First-principles data

Within DFT-PBE, SnCdS2 in R-3m (remark: without LO-TO splitting) is found to have a top optical phonon of 235 cm⁻¹.
marcasite-type RuSb2 in Pnnm (+1.5% biaxial strain in the (100) plane) was studied in DFT-PBEsol, where its energy relative to the unstrained cell equals 6.415 meV/atom and its mean in-plane stress, positive in tension equals 3.273 GPa.
simple cubic Sb (at p = 1 GPa) was studied in DFT-PBEsol (remark: doubtful), where its density of states within about 0.2 eV of the Fermi level equals 0.494 states/eV per atom.
In4SeS3 in Pm (+1.2% shear strain between [001] and [010]) was studied in DFT-PBE (remark: doubtful: it relaxed to a cell whose proportions differ from the given one's by over 8%), where its hole mass (harmonic mean over directions) equals 0.689 m_e, its energy relative to the unstrained cell equals 0.178 meV/atom and its shear stress equals 0.178 GPa.
Within PET-MAD-S 1.6 (machine-learned potential), BaSnNCl in R3m is found to have an elastic constant C11 of 25.53 GPa, an elastic constant C12 of 67.17 GPa, an elastic constant C13 of 12.50 GPa, an elastic constant C33 of 28.91 GPa and an elastic constant C44 of 10.77 GPa.
NiAs-type BiNi (+1% uniaxial deformation along [0001]) was studied in optB88-vdW, where its volume equals 19.9 Å³ per atom.
beta-MnNi (at p = 20 GPa) was studied in DFT-PBEsol, where its density of states within about 0.2 eV of the Fermi level equals 0.884 states/eV per atom, its mean Fermi velocity equals 3.271 10⁵ m/s, its spin polarisation near the Fermi level equals -44.30 %, its largest spin moment on one atom equals 3.290 μB, its Drude plasma energy (mean over directions) equals 5.896 eV and its Drude plasma energy (in the basal plane) equals 5.747 eV.
A sheet of PdSeO3 (+1.5% biaxial strain in its plane) was studied in DFT (LDA) (remark: doubtful: it includes the strain energy of another functional's geometry), where its energy relative to the unstrained cell equals 2.605 meV/atom.
Within DFT-PBEsol, ordered In0.5Ga0.5N in Cm ((010)-plane biaxial strain: +2.4%, cell clamped out of plane) is found to have an energy relative to the unstrained cell of 16.13 meV/atom and a mean in-plane stress, positive in tension of 8.277 GPa.
Sr2RuNbO6 in C2/m (+2% uniaxial strain along [010]) was studied in DFT-r2SCAN, where its density of states within about 0.2 eV of the Fermi level equals 0.294 states/eV per atom, its spin polarisation near the Fermi level equals -99.86 % and its largest spin moment on one atom equals 0.822 μB.
WC-type NbN was studied in DFT-r2SCAN (remark: doubtful: it includes the strain energy of another functional's geometry), where its energy relative to the rocksalt structure equals -261.1 meV/atom.
Hf3TiVN5 in Imm2 was studied in DFT-PBE (remark: doubtful), where its longest distance from Hf to its first shell of neighbours equals 2.265 Å.
ordered TiSi0.625Ge0.375 in Pm (+1% uniaxial deformation along [010]) was studied in DFT-PBE, where its longest distance from Ti to its first shell of neighbours equals 3.107 Å and its mean transverse strain equals -0.352 %.
MoWNbS6 in Cm ((010) in-plane biaxial strain of -3%) was studied in PBE+D3(BJ), where its volume equals 16.6 Å³ per atom.
Bi3La5 in P63/mcm was studied in DFT-PBEsol, where its density equals 8.330 g/cm³, its mean distance to the nearest neighbour equals 3.271 Å, its lattice constant a equals 9.580 Å, its lattice constant c equals 6.629 Å and its mean distance from the La site to its first shell of neighbours equals 3.570 Å.
Within mBJ, GaIn2AlO6 in R3 is found to have a calculated smallest direct gap of 4.191 eV.
cubic PbZrO3 in Pm-3m was studied in DFT-PBE, where its volume equals 14.7 Å³ per atom. In experiments on PbZrO3 (Pbam), the volume is 14.25 Å³/atom (300 K, diffraction).
Al2GaB3N6 in Cm was studied in DFT-r2SCAN, where its hole mass (harmonic mean over directions) equals 0.785 m_e.
Within PBE0@PBE, SnSi4C5 in I-4 (at 3 GPa) is found to have a calculated smallest direct gap of 3.636 eV.
Within DFT-PBE, Ge3N4 in I-43d is found to have a lowest optical phonon at the zone centre (negative if imaginary) of 143.4 cm⁻¹.
epsilon-SnCu3 in Pmmn ((001)-plane biaxial strain: +2.4%, cell clamped out of plane) was studied in SevenNet-l3i5 (machine-learned potential), where its energy relative to the unstrained cell equals 11.77 meV/atom and its mean in-plane stress, positive in tension equals 5.111 GPa.
ZnO in R-3m (keeping the NiO lattice) was studied in DFT-PBEsol, where its elastic constant C44 equals 108.9 GPa, its Poisson's ratio (Hill average) equals 0.356, its longitudinal speed of sound in a polycrystal equals 7.444 km/s, its transverse speed of sound in a polycrystal equals 3.515 km/s and its elastic Debye temperature equals 571.6 K. Experiment gives unstrained ZnO (P63mc) a transverse speed of sound of 2.84 km/s (293 K). Experiment gives unstrained ZnO (hexagonal, point group 6mm, P63mc) a longitudinal speed of sound of 6400 m/s, or 6.4 km/s (single crystal, extensional mode). Experiment gives unstrained ZnO (wurtzite, P63mc) a Debye temperature of 416 K (calorimetric, low-temperature limit). Experiment gives unstrained ZnO (zincite, P63mc) a Poisson's ratio of 0.357.
Within RPBE, HfRuN2 in P3m1 is found to have a mean Fermi velocity of 2.611 10⁵ m/s.
Within GLLB-SC, a 2D sheet of GeO is found to have a mean electron mass of 0.57 electron masses.
Ag5CuSn2 in Pmm2 (-2% biaxial strain in the (010) plane) was studied in DFT-PBE, where its longest distance from Cu to its first shell of neighbours equals 3.055 Å and its strain normal to the (010) plane equals 2.701 %.
AlFeBi2O6 in R3 ((0001)-plane biaxial strain: +2%, cell clamped out of plane) was studied in DFT-PBEsol (remark: not the ground state), where its net moment equals 0.50 μB per atom.
NbNaO3 in Amm2 (-3% uniaxial deformation along [010]) was studied in DFT-PBEsol, where its energy relative to the unstrained cell equals 7.071 meV/atom and its uniaxial stress, positive in tension equals -6.144 GPa.
Within RPBE, GaInO3 in R32 ((0001) in-plane biaxial strain of +1.2%) (remark: doubtful) is found to have a hole mass (harmonic mean over directions) of 1.721 m_e.
Within DFT-PBEsol, 4H-SiC (+0.8% uniaxial deformation along [1-100]) is found to have a static permittivity of 10.7. Experimentally, unstrained SiC (4H, P63mc) has a static permittivity of 9.7 (300 K).
Within DFT-PBEsol, Fe2PtNi9 in P4/mmm is found to have a lattice constant a of 3.533 Å, a lattice constant c of 10.54 Å, a density of 10.54 g/cm³ and a mean distance to the nearest neighbour of 2.455 Å.
Within SevenNet-0 (machine-learned potential), PtGe3SSe3 in R3m (remark: doubtful: it relaxed to a cell whose proportions differ from the given one's by over 8%; without LO-TO splitting) is found to have a top optical phonon of 217 cm⁻¹.
Within DFT-PBEsol, a 2D sheet of Sn2Ge2P2IBr (remark: doubtful) is found to have an ionization potential of 5.25 eV.